Formula; Space group; System; Theory; Remark; Result; experimental value
NiBaRa2O4; P4/nmm; -; r²SCAN+U, with HSE06's ε∞; -; static εr 29; -
As2Te3; P2_1/c; -; r²SCAN+rVV10; -; incompressibility 19 GPa; As2Te3 (C2/m): bulk modulus = 24 GPa (powder, high-pressure X-ray diffraction)
BeMgO2; P3m1; -; r²SCAN+U; -; volumetric mass density 3.20 g/cm^3; -
ZnReO3; R32; -; r²SCAN; -; "largest site-resolved magnetic moment 1.09 μ_B; magnetic polarization J 0.00 T; E(lowest non-FM order) − E(FM) -105 meV per magnetic atom"; -
Nb4MgO10; P1; -; AMSET without the carriers' screening of phonons (r²SCAN's bands fitted to HSE06's, with spin-orbit coupling); -; "μp at 600 K from AMSET 1 cm2/V·s; maximum p-type power factor at 600 K from AMSET 3.0 μW/(cm K²); Seebeck coefficient calculated with AMSET at 600 K and a hole concentration of 10¹⁹ cm⁻³ 520 uV/K; p-type zT_max at 600 K for an assumed κ_lat 0.17; second-best-axis μp at 600 K computed with AMSET 1 cm2/V·s; 1/τ_POP (holes, pure crystal, 600 K) 323.7 per ps"; -
Al3ZnSiN5; Cm; -; HISS; -; "computed electronic band gap at the HISS level 4.22 eV; offset of the lowest direct gap above the band gap calculated with HISS 0.05 eV"; -
SiAs3; R-3m; wavelength: 850, thickness: 600, diameter: 5, bias: 1.2, gap: HSE06, bands: hse06; a photodiode's simulation (drift-diffusion, with HSE06's gap and carriers and r²SCAN's spectrum); -; "photodetector bandwidth 23.24 GHz; quantum efficiency at a wavelength of 850 nm 9 %; product of 3 dB bandwidth and QE 2.05 GHz; photodiode saturation current density 4470.1 A/cm²"; -
Nb3Ta5O12(10-12) surface; P321; -; r²SCAN; may be polar; surface energy per unit area 1.5 J/m^2; -
Th3CaP3; Pm-3m; -; r²SCAN; -; "volumetric mass density 7.17 g/cm^3; decomposition energy (negative if stable) 236 meV atom⁻¹; energy of cohesion 5.55 eV/atom; density of states at the Fermi level 0.58 per eV per atom"; -
Sc3S4; Cmmm; -; r²SCAN; -; "transport spin polarisation Pt (negative for minority spin) 0.00 %; lowest plasma frequency ωp along any direction 3.27 eV; free-carrier plasma frequency along the direction where it is highest 3.95 eV; ρλ 23.3 10⁻¹⁶ Ω m²; best-axis ρλ product 21.3 10⁻¹⁶ Ω m²; resistivity times electron mean free path along the axis where the product is largest 27.4 10⁻¹⁶ Ω m²"; -
ZnB2O4(1 1 0) surface; I-4; -; r²SCAN; -; surface energy per unit area 1.4 J/m^2; -
Ge11S14; Amm2; -; HSE06; -; "computed minimum direct band gap 1.79 eV; computed band gap with SOC 1.62 eV"; -
Li2MgNb4O8; P2/m; -; DD-r²SCANH with spin-orbit coupling; -; Eg^dir − Eg (DD-r2SCANH) 0.00 eV; -
Be3ZnTe4; Cm; -; r²SCAN; -; ΔEf -0.5 eV/atom; -
Cu2La3O4Se2; I4/mmm; -; r²SCAN; -; magnetic moment per atom 0.0 μB/atom; -
LaSiP2F; Pca2_1; temperature: 300; r²SCAN; -; r2SCAN BTE lattice thermal conductivity along c at 300 K 4.70 W/(m·K); -
Ta6Be2MgO11; P-3m1; -; HSE06; -; computed electronic band gap 1.3 eV; -
ReWNbS6; P2_1/m; scheme: MBD-FI, parts: layers; HSE06+TS (on r²SCAN's structures); -; E_exf (HSE06+TS) 31.7 meV/Å²; -
Li2InPO2N2; Pmn21; -; a calculation of effective masses (r²SCAN on HSE06's structure, without spin-orbit coupling); -; "magnitude of the exchange splitting of the conduction band edge 0.00 eV; splitting between the lowest and next conduction bands at the conduction band minimum 1.62 eV; closest approach in energy of the top valence band to the next lower band around the VBM 0.00 eV; hole effective mass in the lightest direction 0.92 m_e; mh* along the heaviest direction 3.36 m_e; magnitude of the exchange splitting of the valence band edge 0.00 eV"; -
CuGe; Cmcm; -; r²SCAN; -; ΔEf 0.2 eV/atom; -
Mg11Tm3; Immm; -; r²SCAN; -; "intermediate principal plasma energy normalized to the largest 0.91; α_sol (flat surface) 29 %; visible light transmittance of a film 200 nm thick 0.00 %; −ε1/ε2 at 555 nm 0.68; optical reflectance for 555 nm light 65 %; difference in reflectivity between polarization directions at a wavelength of 555 nm 7 points"; -
Be5ZnMg6Si6O24; P1; -; PBEsol, quasi-harmonic to first order; -; "average linear thermal expansion coefficient at 300 K (PBEsol) 2.1 10⁻⁶/K; average linear thermal expansion coefficient from 300 to 1000 K calculated with PBEsol 4.1 10⁻⁶/K; PBEsol Grüneisen parameter γ at 300 K 0.33; PBEsol temperature derivative of pressure at constant volume at 300 K 0.81 MPa/K"; -
ZnSb2; I-42d; -; HSE06; -; computed minimum direct band gap 1.02 eV; -
9R-Si; R-3m; -; PBEsol, quasi-harmonic to first order; -; "average linear thermal expansion coefficient at 300 K (PBEsol) 2.4 10⁻⁶/K; average linear thermal expansion coefficient from 300 to 1000 K calculated with PBEsol 3.5 10⁻⁶/K; PBEsol Grüneisen parameter γ at 300 K 0.40; PBEsol temperature derivative of pressure at constant volume at 300 K 0.66 MPa/K; axial thermal expansivity αa at T = 300 K using the PBEsol functional 2.3 10⁻⁶/K; CTE along b at 300 K (PBEsol) 2.3 10⁻⁶/K"; "Si (Fd-3m): Grüneisen parameter = 0.44 (single crystal, 300 K); Si (diamond structure, Fd-3m): linear thermal expansion coefficient = 2.6 10⁻⁶/K (298 K); Si (diamond, Fd-3m): linear thermal expansion coefficient = 2.62 10⁻⁶/K"
Sc2ZrTiN4; R-3m; -; r²SCAN; -; "volumetric mass density 5.37 g/cm^3; decomposition energy (negative if stable) 32 meV atom⁻¹; energy of cohesion 6.76 eV/atom; density of states at the Fermi level 0.30 per eV per atom"; -
KHI2; Pnnm; -; r²SCANh; -; ΔEf -0.9 eV/atom; -
Zr8N7; P4/mmm; -; r²SCAN; -; "modulus of elasticity in shear 137 GPa; Young's modulus E 344 GPa"; -
Ca2Mg3In; R-3m; -; r²SCAN; -; "modulus of elasticity in shear 25 GPa; Young's modulus E 60 GPa"; -
Zr3O4; I-4m2; -; r²SCAN; -; volume per atom 12 Å³ per atom; -
Pd4Lu5La3; Pmm2; -; r²SCAN; the magnetic order is undecided; magnetic moment per atom 0.1 μB/atom; -
Fe2YLuLi2H12; P-4m2; -; HSE06; -; computed electronic band gap 4.1 eV; -
SiO2; I-42d; -; r²SCAN; -; volume per atom 14 Å³ per atom; SiO2 (P3221): volume = 13.03 Å³/atom (diffraction)